Calculations on ZrRuCoGa intermetallic [F-43m, cubic] with DFT (PBEsol) yield a formation energy of -0.52 eV/atom.
With DFT (PBEsol), we obtain for Ba7Sr4Ca intermetallic [P-3m1, trigonal] a formation energy of 0.01 eV/atom.
Calculations on Nb4CoAg2 intermetallic [Cmmm, orthorhombic] with HSE06 hybrid DFT yield a formation energy of 0.39 eV/atom.
Calculations on AlBP2 [Pmn2_1, orthorhombic] with MACE-MPA-0 (machine-learned potential) yield a formation energy of -0.25 eV/atom.
Calculations on the calcium scandium gold telluride CaScAuTe3 [P2_1/m, monoclinic] with PET-MAD-S 1.6 (machine-learned potential) yield a formation energy of -1.23 eV/atom.
With rev-vdW-DF2, we obtain for the tungsten molybdenum tin sulfide WMo2SnS8 [Pm, monoclinic] a formation energy of -0.72 eV/atom.
Calculations on AuCu intermetallic [I4_1/amd, tetragonal] with r2SCAN meta-GGA yield a formation energy of -0.04 eV/atom. In the lab, AuCu (P4/mmm) shows a formation enthalpy of -17.99 kJ/mol, or -0.09323 eV/atom (320 K, liquid tin solution calorimetry).
Calculations on Ni7PdCu4Sn4 intermetallic [Pmmm, orthorhombic] with r2SCAN meta-GGA yield a formation energy of -0.07 eV/atom.